Calculated properties

We ran r2SCAN on K2Se3 (space group Cmc21, orthorhombic) and found that its formation energy is -0.95 eV/atom. When KBH4 (space group P3m1, trigonal) is calculated with r2SCAN, the volume is 11.8 Å³/atom. Experiment gives KBH4 (P42/nmc) a volume of 12.01 Å³/atom (diffraction). When Sr2Cd2P2Te (space group R-3m, rhombohedral) is calculated with r2SCAN+rVV10 with independent particles and r2SCAN+rVV10's gap, the electronic permittivity by independent particles is 8.65 and the spread of the onset of absorption between polarisations is 0.16 eV. When SnNb2O6 (space group R3m, rhombohedral) is calculated with HSE06, the calculated band gap is 2.80 eV. Measurements on SnNb2O6 (C2/c) find an optical gap of 2.33 eV (roughly, with about 2.45 eV in most powders from a flux, at an unstated temperature, by diffuse reflectance). We ran an optimally tuned hybrid (PBE-based, with a spin-orbit correction) on NaBi2O2Cl3 (space group I4/mmm) and found that its calculated excess of the least direct gap over the band gap, by the optimally tuned hybrid is 0.00 eV. We ran r2SCAN on BaBi2Sb2O9 (space group I4/mmm, tetragonal) and found that its formation energy is -1.70 eV/atom. When K3Pb2Sn4H3 (space group P31m) is calculated with HSE06, the calculated band gap is 0.63 eV. When PdAg2Hg (space group P4/mmm, tetragonal) is calculated with PBEsol, the volume is 16.8 Å³/atom. When LuCuZnIn (space group F-43m, cubic) is calculated with phonons alone in r2SCAN, at 300 K, the mean free path of electrons at 300 K in r2SCAN is 13.2 nm. We ran r2SCAN+rVV10 on KTlCl4 (space group I41/a, tetragonal) and found that its density is 3.62 g/cm³, its energy above competing phases is -4 meV/atom and its cohesive energy is 2.84 eV/atom. We ran r2SCAN+rVV10 on Sc4ZrRe2C7 (space group Cmmm) and found that its volume is 12.2 Å³/atom. When CaAl (space group Cmcm, orthorhombic) is calculated with r2SCAN, from the optical spectrum, the plasma energy of the free electrons is 4.26 eV. When Zr2HCl6 (space group Amm2, orthorhombic) is calculated with r2SCAN, the spin polarisation of the current, negative for the minority spin is 0.0 %, the lowest plasma frequency of any direction is 0.12 eV, the highest plasma frequency in r2SCAN is 3.39 eV, the resistivity times mean free path is 69.2 10⁻¹⁶ Ω m², the resistivity times mean free path, along the best axis is 23.2 10⁻¹⁶ Ω m² and the root-mean-square Fermi velocity is 5.46 10⁵ m/s. When D0a NbPt3 is calculated with r2SCAN, the density is 18.00 g/cm³, the energy above competing phases is -77 meV/atom, the cohesive energy is 6.59 eV/atom and the states at Fermi level is 0.56 per eV per atom. We ran r2SCAN on NiRuBeSi (space group F-43m, cubic) and found that its density is 7.66 g/cm³, its cohesive energy is 5.41 eV/atom and its states at Fermi level is 0.405 per eV per atom. We ran r2SCAN on Ba2SbO4 (space group C2/m, monoclinic) and found that its magnetic moment is 0.00 μB/atom.